Calculations on lithium cadmium tin sulfide (Li$_{2}$CdSnS$_{4}$) (space group #121) with HSE06 yield a volume of 23 Å³ per atom. In the lab, Li2CdSnS4 (Pmn21) shows a volume of 22.48 Å³/atom (296 K, diffraction).